CaB4O7 (P21/c) by r2SCAN+D3 -> formation energy -2.82 eV per atom [experiment: formation enthalpy -3488 kJ/mol (298 K)]
Ru2TiGe (Fm-3m) by DFT-HSE06 -> formation energy -0.98 eV per atom
rhodochrosite (MnCO3) (R-3c) by HSEsol -> isotropic shear modulus 49.1 GPa, isotropic Young's modulus 129 GPa, isotropic Poisson's ratio 0.315, elastic constant C11 228 GPa, elastic constant C12 98.7 GPa, elastic constant C13 78.6 GPa [experiment: C11 224 GPa (Brillouin scattering), C12 93 GPa (Brillouin scattering), C13 76 GPa (Brillouin scattering)]
EuIn2As2 (P6_3/mmc) by PBE0 -> lattice constant a 4.235 Å, lattice constant c 18.044 Å [experiment: a = 4.205, c = 17.887 Å (hexagonal)]
half-Heusler LuPtBi (F-43m) by SCAN -> formation energy -1.20 eV per atom
CrB-type ZrPt by vdW-DF3-opt2 -> formation energy -1.13 eV per atom [experiment: formation enthalpy -190 kJ/mol]
dicobalt boride (I4/mcm) by rev-vdW-DF2 -> spin moment of Co 1.00 μB [experiment: ordered moment 0.764 μB (for Co, saturation magnetization)]
rock-salt TmTe (Fm-3m), 4f electrons in the valence by revPBE -> theoretical band gap 0.00 eV [experiment: band gap 0.3 eV (approximate value)]
cubic perovskite rubidium cobalt trifluoride by revPBE -> static dielectric constant 9.7 [experiment: static permittivity 6.32 (infrared reflectivity fit)]
Fe2BP3O12 (P6_3/m) by r2SCANh -> lattice constant a 8.025 Å, lattice constant c 7.410 Å [experiment: a = 8.031, c = 7.409 Å (hexagonal)]
K3Ta2AsS11 (Cc) by revPBE+D3 -> lattice constant a 14.211 Å, lattice constant b 12.184 Å, lattice constant c 9.335 Å, cell angle β 100.11 degrees
ferric oxychloride (Pmmn) by PBE+D3 (remark: D3 may have made this false) -> isotropic shear modulus 21.6 GPa, isotropic Young's modulus 53.9 GPa, isotropic Poisson's ratio 0.246, elastic constant C11 122 GPa, elastic constant C12 51.2 GPa, elastic constant C13 11.9 GPa